First-principles data

B₃N₂As in C222, constrained to the B₃N₂P lattice by hybrid DFT (HSE06) -> calculated Eg 1.51 eV
CaO₂ in Cmcm, under biaxial strain of +3% in the (001) plane, other dimensions fixed by DFT (r2SCAN) -> calculated Eg 2.76 eV
La₄Pb₃SiO₄ in I4mm by DFT-PBEsol -> calculated Eg 0.00 eV
LiTiRhPb in F4̄3m, ε_[001] = -0.5%, uniaxial by DD-RSH-CAM -> calculated Eg 1.23 eV
BaOsO3 in Pm-3m, at 16 GPa by r²SCAN+SOC -> calculated Eg 0.00 eV [measured: BaOsO3 (Pm-3m) at ambient pressure: band gap 0 eV (a metal, no gap)]
ZnSb₂Se in R3m by HISS+SOC -> calculated Eg 0.52 eV
ordered Sr₀.₅Ca₀.₅AuP in P3̄m1 by M05-2X -> calculated Eg 2.09 eV
YScIn₂N₄ in R3̄m by hybrid DFT (HSE06) -> calculated Eg 2.96 eV
In₄BiSb₃ in P4̄3m, ε_[001] = +1.6%, uniaxial by optB88-vdW -> calculated Eg 0.00 eV
MnGe4SSe4 in R3m by hybrid DFT (HSE06) (remark: not the ground state) -> calculated Eg 0.90 eV
N2Se3O in Cc by rev-vdW-DF2 -> calculated Eg 1.64 eV
ScAuO₂ in P6₃/mmc by hybrid DFT (HSE06) -> calculated Eg 3.01 eV